DFT results

Q: What does r²SCAN give for rubidium hexachlorozirconate [Fm$\bar{3}$m, no. 225] (constrained to the Cs$_2$ZrCl$_6$ lattice)?
A: The theoretical minimum direct band gap is 4.100 eV.

Q: What does HSE06 give for CdMnS2 [Cm]?
A: The theoretical E$_g$ is 2.9 eV.
Experiment gives Mn0.5Cd0.5S (alloy) an optical gap of 2.24 eV (powder, direct-gap plot, (αhν)^2, diffuse reflectance Tauc plot).

Q: What does MACE-MPA-0 (machine-learned potential) give for wurtzite zinc(II) oxide (ε_[1$\bar{1}$00] = -0.8%, uniaxial)?
A: The frequency of the lowest Γ-point optical mode (negative values denote imaginary frequencies) is 92.49 cm^-1.

Task: estimate the GGA-PBEsol result for NbTaScLuO$_8$ [P2, no. 3] (+3% isotropic strain within the (010) plane).
Answer: m$_h$* (harmonic average over directions) 2.101 mₑ, strain energy per atom 20.07 meV atom⁻¹ and mean in-plane stress σ$_∥$ (positive = tensile) 9.063 GPa

Task: estimate the MACE-MPA-0 (machine-learned potential) result for ordered Hf$_{0.5}$Ti$_{0.5}$C [P$\bar{6}$m2, no. 187] (remark: doubtful: it relaxed to a cell whose proportions differ from the given one's by over 8%).
Answer: frequency of the lowest Γ-point optical mode (negative values denote imaginary frequencies) 197.7 cm^-1

Q: What does GFN1-xTB (tight binding) give for a 2D sheet of ordered Zr$_{0.5}$Ti$_{0.5}$SSe (ε$_{yy}$ = +2%, other strain components zero, y in-plane and ⊥ shortest lattice vector)?
A: The strain energy per atom is 2.154 meV atom⁻¹ and the uniaxial stress (tension positive) is 0.885 N/m.

Task: estimate the LDA result for SnReSSe3 [P3m1].
Answer: theoretical E$_g$ 0.0 eV

Q: What does PBE+D3(BJ) give for 2H-gallium(III) phosphide (under biaxial strain of +4.5% in the (11$\bar{2}$0) plane, other dimensions fixed)?
A: The strain energy per atom is 49.03 meV atom⁻¹ and the mean in-plane stress σ$_∥$ (positive = tensile) is 7.709 GPa.

Task: estimate the PBE+D3(BJ) result for MgCdZnO3 [P3m1] (-0.75% uniaxial strain along [1-100]).
Answer: volume per atom 11 Å3/atom

Task: estimate the PBE+D3(BJ) result for In$_2$CuSbS$_2$ [I$\bar{4}$m2, no. 119].
Answer: volume per atom 25 Å3/atom

Task: estimate the GGA-PBE result for Co$_3$Ti$_3$Ge$_2$Si [P$\bar{6}$, no. 174].
Answer: E$_f$ -0.6 eV per atom

Task: estimate the r²SCAN result for face-centered cubic platinum (16 GPa).
Answer: near-Fermi-level density of states (DOS, window half-width ≈ 0.2 eV) 1.632 states/eV per atom, average Fermi velocity 4.596 10⁵ m/s and melting point 2369 K
Measurements on Pt (Fm-3m) at ambient pressure find a melting point of 2042 K (CRC Handbook value).

Task: estimate the GGA-PBE result for GaAl2As3 [P3m1].
Answer: theoretical E$_g$ 0.9 eV

Task: estimate the LDA (VWN) result for HgCdSb (mercury cadmium antimonide) [F$\bar{4}$3m, no. 216] (constrained to the AgCdSb lattice).
Answer: near-Fermi-level density of states (DOS, window half-width ≈ 0.2 eV) 0.484 states/eV per atom and average Fermi velocity 9.340 10⁵ m/s

Task: estimate the GGA-PBEsol result for ordered InP$_{0.875}$As$_{0.125}$ [Fmm2, no. 42] (+1% isotropic strain within the (001) plane).
Answer: strain energy per atom 1.362 meV atom⁻¹ and mean in-plane stress σ$_∥$ (positive = tensile) 0.840 GPa

Task: estimate the GGA-PBE result for MgTl$_2$C$_2$ (magnesium thallium carbide) [P$\bar{3}$m1, no. 164] (remark: doubtful).
Answer: unit cell dimension c 7.403 Å and mean bond length between the Tl site and its 4 nearest neighbours 2.561 Å

Task: estimate the PET-MAD-S 1.6 (machine-learned potential) result for Al$_4$C$_2$Si [R3m, no. 160].
Answer: modulus of rigidity (Hill average) 34.74 GPa, Hill-averaged Young's modulus 93.68 GPa, C$_{11}$ 167.1 GPa, C$_{12}$ 58.04 GPa, C$_{13}$ 70.69 GPa and C$_{33}$ 199.9 GPa

Task: estimate the HSEsol result for a 2D sheet of Sc$_2$Se$_2$Te.
Answer: electron affinity 4.5 eV

Q: What does SCAN give for PbRbI$_2$Br [Pmmm, no. 47]?
A: The theoretical minimum direct band gap is 2.383 eV.

Q: What does GGA-PBE give for ordered PdNiGe$_{0.5}$Si$_{0.5}$ [P$\bar{6}$, no. 174] (applied [0001]–[1$\bar{1}$00] shear of +3.6%)?
A: The near-Fermi-level density of states (DOS, window half-width ≈ 0.4 eV) is 0.290 states/eV per atom, the strain energy per atom is 4.751 meV atom⁻¹ and the shearing stress is 3.181 GPa.

Task: estimate the GGA-PBE result for K$_2$CuSb (potassium copper antimonide) [Cmcm, no. 63] (remark: without LO-TO splitting).
Answer: ω$_{max}$(Γ) 233 cm^-1

Task: estimate the WC result for Y$_2$InN$_3$ (yttrium indium nitride) [P$\bar{3}$m1, no. 164] (10 GPa).
Answer: theoretical minimum direct band gap 1.882 eV

Task: estimate the MACE-MPA-0 (machine-learned potential) result for Hg$_3$BeS$_3$Te [Pmm2, no. 25] (remark: without LO-TO splitting).
Answer: ω$_{max}$(Γ) 432 cm^-1

Task: estimate the rVV10 result for RhPd intermetallic [P4/mmm, no. 123] (-3.6% [110] uniaxial strain, lateral dimensions fixed).
Answer: near-Fermi-level density of states (DOS, window half-width ≈ 0.2 eV) 1.721 states/eV per atom and average Fermi velocity 3.609 10⁵ m/s